DFT results

formula, symmetry, case, theory, computed E_gap [eV], experiment
InGaSb2, Pmc21, "(110) surface, 15.4 Å film", DFT-LDA, 0.33, "bulk Ga0.5In0.5Sb (alloy, F-43m): band gap 0.43 eV"
HfZrAuAg, P4mm, "(110) surface, 12.2 Å film", HSEsol, 0.00, -
Br2Cl2Fr3K, Cmmm, -, r2SCAN meta-GGA, 4.51, -
GaHfPt6, P4/mmm, -, HISS, 0.00, -
ZnTiO3, Cmc21, -, r2SCAN+rVV10, 2.77, ZnTiO3 (R-3): band gap 3.1 eV
Cu5Pt4, I4/mmm, -, HISS, 0.00, -
(11-20) AlHf2Ni4Zn surface, P-3m1, 10.1 Å film, HSE06 hybrid DFT, 0.00, -
(100) CdSe surface, Pmmn, 6.5 Å film, HSE06 hybrid DFT, 2.30, "bulk CdSe (hexagonal, P63mc): band gap 1.74 eV"
Ge2PtRh, Pmn21, -, HSE06 hybrid DFT, 0.00, -
(110) ClF3PdRb2 surface, Amm2, 3.5 Å film, HISS, 5.40, -
Ir2LaSi2, Fmmm, -, N12, 0.00, "Ir2LaSi2 (P4/nmm): band gap 0 eV (a metal, no gap)"
(100) CdSn2Te3 surface, I4/mmm, 4.4 Å film, HSE06 hybrid DFT, 1.39, -